Calculated properties

When TmTe2 (P4/nmm, #129) is calculated with r²SCAN+rVV10, harmonic, the one-dimensional root-mean-square displacement of tellurium at 298 K from dispersion-corrected r2SCAN is 0.098 Å.
When NaSbTe2 (R-3m, #166) is calculated with optB86b-vdW, the theoretical energy gap is 0.72 eV. In the lab, NaSbTe2 (alloy, Fm-3m) shows a band gap of 0.47 eV.
We ran DFT-r2SCAN on Zr2SrBa2O7 (I4/mmm, #139) (remark: without LO-TO splitting) and found that its ω_max(Γ) is 724 1/cm.
When InPtLa (P-62m, #189) is calculated with linear response in PBEsol, the electron-phonon coupling constant λ is 0.47.
We ran DFT-r2SCAN on NiCaNa3Ge (P4/nmm, #129) and found that its theoretical density is 2.35 g/cm^3, its decomposition energy (negative if stable) is 27 meV per atom, its cohesive energy per atom is 2.57 eV/atom and its total density of states (TDOS) at EF is 0.53 per eV per atom.
When Cu3TeS3Cl (R3m, #160) is calculated with DFT-HSE06, the theoretical energy gap is 2.05 eV.
When LiCuAs (F-43m) is calculated with PBEsol with the coupling to phonons, the Sommerfeld coefficient is 4.43 mJ/(mol K²).
When BeCo4MgSi2 (P4/mmm, #123) is calculated with DFT-r2SCAN, the net magnetization is 0.00 μB per atom.
When InTlCl2 (P21/m, #11) is calculated with DFT-r2SCAN, the ε_elec from r2SCAN is 5.41.
When Au2Cs9 (R-3, #148) is calculated with DFT-r2SCAN, the net magnetization is 0.00 μB per atom.
We ran DFT-r2SCAN on UV2O8 (Pnma) and found that its clamped-ion dielectric permittivity ε(∞) is 4.41.
When Al18W2Hf2Th (Fd-3m, #227) is calculated with DFT-r2SCAN, the E_f is -0.26 eV/atom.
When AlRbCs2Cl6 (Fm-3m, #225) is calculated with DFT (LDA), the inverse absorption coefficient α⁻¹ at 30.4 nm from time-dependent density functional theory is 141.2 nm, the inverse absorption coefficient α⁻¹ at 58.4 nm from time-dependent density functional theory is 12.6 nm, the R(30.4 nm) from TDDFT is 0.40 %, the R(58.4 nm) from TDDFT is 6.8 % and the 1/e absorption depth at 30.4 nm normalised to that at 58.4 nm is 11.2.
We ran DFT-r2SCAN on YNaSi2 (Amm2, #38) and found that its smallest principal value of the plasma frequency tensor is 1.61 eV, its maximum plasma frequency over all directions is 2.37 eV, its root mean square Fermi velocity is 4.26 10⁵ m/s, its bulk resistivity times mean free path, ρ0λ is 60.6 10⁻¹⁶ Ω m², its ρ0λ along the optimal transport axis is 42.1 10⁻¹⁶ Ω m² and its worst-axis ρλ product is 81.8 10⁻¹⁶ Ω m².
When In2Mg2Li (R-3m, #166) is calculated with r²SCAN+rVV10, the theoretical density is 4.32 g/cm^3, the decomposition energy (negative if stable) is 121 meV per atom, the cohesive energy per atom is 2.21 eV/atom and the total density of states (TDOS) at EF is 0.40 per eV per atom.
We ran PBEsol, quasi-harmonic to first order on rock salt lanthanum monoarsenide and found that its mean linear thermal expansivity at room temperature calculated with the PBEsol functional is 9.5 10⁻⁶/K, its average linear thermal expansion coefficient from 300 to 1000 K calculated with PBEsol is 9.7 10⁻⁶/K and its Grüneisen γ (PBEsol, 300 K) is 1.42.